We ran GGA-PBEsol on monoclinic Cu5NiSn2 [Pm] (uniaxial strain ε = +1.6% along [001]) and found that its cell parameter a is 4.647 Å, its b-axis length is 4.268 Å, its c lattice constant is 5.489 Å, its mass density is 9.363 g/cm^3, its mean nearest-neighbour (NN) spacing is 2.580 Å and its min. Cu–1NN distance is 2.548 Å.
We ran r²SCAN on cubic CuGeAs [F-43m] (remark: without LO-TO splitting) and found that its top zone-centre optical mode is 148 cm-1.
We ran SCAN on orthorhombic Al3PAs2 [C222] (remark: doubtful: it includes the strain energy of another functional's geometry) and found that its energy difference ΔE with respect to the I-4m2 ordered configuration is -0.535 meV per atom.
We ran GGA-PBEsol on monoclinic ZrTiO4 [Pc] ((010)-plane biaxial strain: -3.6%) and found that its reciprocal of the direction-averaged inverse hole effective mass is 1.513 mₑ.
When Sc2InGaO6 [R3] (+2.4% uniaxial strain along [11-20]) is calculated with GGA-PBEsol, the cell parameter a is 5.269 Å, the c lattice constant is 14.09 Å, the mass density is 5.361 g/cm^3, the mean nearest-neighbour (NN) spacing is 2.021 Å, the min. In–1NN distance is 2.129 Å and the longest In–neighbour distance in the first coordination sphere is 2.287 Å.
We ran PET-OMat-S (machine-learned potential) on w-BN (remark: without LO-TO splitting) and found that its top zone-centre optical mode is 1110 cm-1. As measured, BN (hexagonal layered (h-BN), P63/mmc) has a highest zone-centre phonon of 1365 cm⁻¹ (powder, Raman spectroscopy).
We ran GGA-PBE on orthorhombic TlIn3SbBi3 [Amm2] and found that its longest Sb–neighbour distance in the first coordination sphere is 3.958 Å.
We ran WC on Zn3InGaO6 [R3m] (at 3 GPa) and found that its computed minimum direct band gap is 1.143 eV.
We ran GGA-PBEsol on 4H-BaRuO3 [P63/mmc] (+1.5% biaxial strain in the (0001) plane) (remark: doubtful) and found that its density of states N(E) averaged over approximately E_F ± 0.4 eV is 0.614 states/eV per atom.
When fcc Pb is calculated with r²SCAN, the mean atomic volume is 31.2 Å3/atom. As measured, Pb (Fm-3m) has a volume of 30.33 Å³/atom (diffraction).
When an isolated sheet of Sb2S3 (biaxial in-plane strain ε = -2%) is calculated with PW91, the ionization energy is 6.13 eV.
When cubic BaSrZr2O6 [Fm-3m] is calculated with GGA-PBEsol, the mass density is 5.821 g/cm^3, the mean nearest-neighbour (NN) spacing is 2.250 Å, the cell parameter a is 8.313 Å and the mean distance d_avg of the 6 nearest atoms from the Zr site is 2.078 Å.
We ran GGA-PBE on YLiSi [P-62m] (remark: doubtful) and found that its density of states N(E) averaged over approximately E_F ± 0.2 eV is 0.102 states/eV per atom.
We ran GGA-PBE on rhombohedral Li2TaNbO6 [R-3] (+3% [11-20]/[1-100] shear strain) (remark: doubtful) and found that its average electron effective mass is 0.62 mₑ.
We ran PBE+D3(BJ) on NbW3SSe7 [P3m1] and found that its E_f is -0.66 eV/atom.
We ran MS2 on trigonal SnSiO4 [P321] (remark: doubtful: it includes the strain energy of another functional's geometry) and found that its E_f is -1.98 eV/atom.
When Ti3VC2N2 [Cm] (-1.2% biaxial strain in the (001) plane) is calculated with PET-MAD-S 1.6 (machine-learned potential), the strain energy is 4.977 meV per atom and the average in-plane normal stress (+ tensile, − compressive) is -7.019 GPa.
When Ni [Fm-3m] is calculated with EAM (force field), the mean atomic volume is 10.9 Å3/atom. Measurements on it find a volume of 10.94 Å³/atom (diffraction).
We ran GGA-PBEsol on SrCaTi2O6 [Cmcm] (-1.5% biaxial strain in the (010) plane) and found that its cell parameter a is 7.575 Å, its b-axis length is 7.824 Å, its c lattice constant is 7.602 Å, its mass density is 4.709 g/cm^3, its mean nearest-neighbour (NN) spacing is 2.050 Å and its min. Ti–1NN distance is 1.937 Å.
When monoclinic AsP2 [P2_1/m] (lattice fixed to that of SbP2) is calculated with PBE+D3(BJ), the density of states N(E) averaged over approximately E_F ± 0.2 eV is 0.306 states/eV per atom.
When hexagonal LaIr3GeSi [P6/mmm] is calculated with r²SCAN (remark: doubtful: it includes the strain energy of another functional's geometry), the energy difference ΔE with respect to the P-6m2 ordered configuration is -10.09 meV per atom.
We ran r2SCAN+SOC on HfZrSi2 [P21/c] and found that its density of states N(E) averaged over approximately E_F ± 0.4 eV is 0.257 states/eV per atom.
When rhombohedral Ga2ScAlO6 [R-3] is calculated with MACE-MPA-0 (machine-learned potential), the softest optical mode frequency at q = 0 (negative if unstable) is 121.1 cm-1.
We ran GGA-PBEsol on FeGeSi [Cmmm] and found that its net spin moment is 0.33 μB/atom.